First-principles data

Within r2SCAN+U, cubic CaMg3Ti4O12 [Im-3] is found to have a net magnetic moment μ of 0.0 μB per atom.

Within anisotropic Eliashberg theory in r2SCAN, tetragonal Sc2Zn [I4/mmm] is found to have an anisotropic Eliashberg Tc (r2SCAN, with any spin-orbit correction) of 0.9 K.

monoclinic Ca2Ti3O8 [C2/m] was studied in TASK, where its computed energy gap equals 3.7 eV.

rhombohedral YHf3N4 [R-3m] was studied in GGA-PBEsol, where its density ρ equals 11.78 g cm⁻³, its energy above the lowest-energy combination of other phases equals 14 meV/atom and its DOS at EF equals 0.28 per eV per atom.

Within HSE, rhombohedral tricalcium uranate (Ca3UO6) [R-3] is found to have a HSE06 BTE lattice thermal conductivity κL in the best-conducting direction at room temperature of 5.58 W m⁻¹ K⁻¹.

Within r²SCAN, rock-salt zirconium carbide [Fm-3m] is found to have an imaginary part of the interband dielectric function averaged over 800–2500 nm of 25.1, a mean absorption cross section per unit volume of a small sphere in water at wavelengths from 700 to 1350 nm of 6.4 μm² per μm³ and a mean absorption cross section per unit volume of a small sphere in water at wavelengths from 400 to 700 nm of 15.7 μm² per μm³.

cubic Rb2AgScBr6 [Fm-3m] was studied in r²SCAN, where its E_form equals -1.7 eV per atom.

Within r2SCAN+rVV10, triclinic Cd3CrO6 [P-1] is found to have an average volume per atom of 13 Å³ per atom.

Within HSE06+D3, rhombohedral gallium(III) sulfide (Ga2S3) [R-3m] is found to have an E_form of -0.7 eV per atom. Experimentally, Ga2S3 (Cc) has a formation enthalpy of -122.8 kcal/mol (298 K).

BaTi5O11 [P21/c] was studied in r2SCANh, of the electrons alone, at long wavelengths, where its birefringence δ equals 0.067 and its refractive index (RI) equals 2.251.

Within r²SCAN, monoclinic Ho2Al3Si2 [C2/m] is found to have a ratio of the second-largest to the largest principal plasma energy of 0.93, a planar-surface αs of 41 %, a visible light transmittance of a film 200 nm thick of 0.00 %, a quasi-static Q_LSPR (−ε1/ε2) at 555 nm of 0.00, a reflectance (555 nm) of 57 % and a polarised reflectance contrast ΔR at 555 nm of 8 points.

rhombohedral ScNbNi2Sn2 [R3m] was studied in AMSET without the carriers' screening of phonons (r2SCAN's bands fitted to HSE06's, with spin-orbit coupling), where its ratio of POP to total scattering rate for holes in the pristine crystal at T = 600 K equals 86 %, its thermoelectric power factor (PF) anisotropy ratio, best/worst axis, with hole doping optimized for the best axis (AMSET, T = 600 K) equals 3.2, its maximum p-type power factor along the best axis at 600 K from AMSET equals 73.3 μW/(cm K²), its electrical conductivity σ computed with AMSET for 10¹⁹ cm⁻³ hole doping at 600 K equals 37 S/cm and its μp from AMSET at 600 K and 10¹⁹ holes/cm³ equals 23 cm²/Vs.

Within derived from displacements and Berry phases for the dielectric response (r2SCAN), rhombohedral Al3CrO6 [R3] is found to have a mean infrared-active phonon frequency of 471 cm⁻¹.

Within r2SCAN+U, tetragonal Ni4(PO4)3 [I-42d] (remark: without scattering by electrons or spins; metallic, and in good metals electrons carry most of the heat; the lattice part leaves out scattering by electrons, so may be too high) is found to have a lattice thermal conductivity along the a axis at room temperature from the Boltzmann transport equation with r2SCAN+U of 7.17 W m⁻¹ K⁻¹, a r2SCAN+U phonon thermal conductivity in the b direction at room temperature from the Boltzmann transport equation of 7.17 W m⁻¹ K⁻¹, a phonon thermal conductivity in the c direction at room temperature from the BTE with r2SCAN+U force constants of 4.56 W m⁻¹ K⁻¹, a r2SCAN+U Boltzmann-transport lattice thermal conductivity κl along the highest-κ direction at room temperature of 7.17 W m⁻¹ K⁻¹ and an average lattice thermal conductivity of the isotopically pure crystal at room temperature (BTE, r2SCAN+U) of 6.34 W m⁻¹ K⁻¹.

Within r²SCAN, langbeinite-type K2Mg2Be3F12 is found to have an average volume per atom of 13 Å³ per atom. When it is measured, the volume is 12.67 Å³/atom (diffraction).

Within r²SCAN, hexagonal Mn2Ge [P63/mmc] is found to have a net magnetic moment μ of 0.0 μB per atom.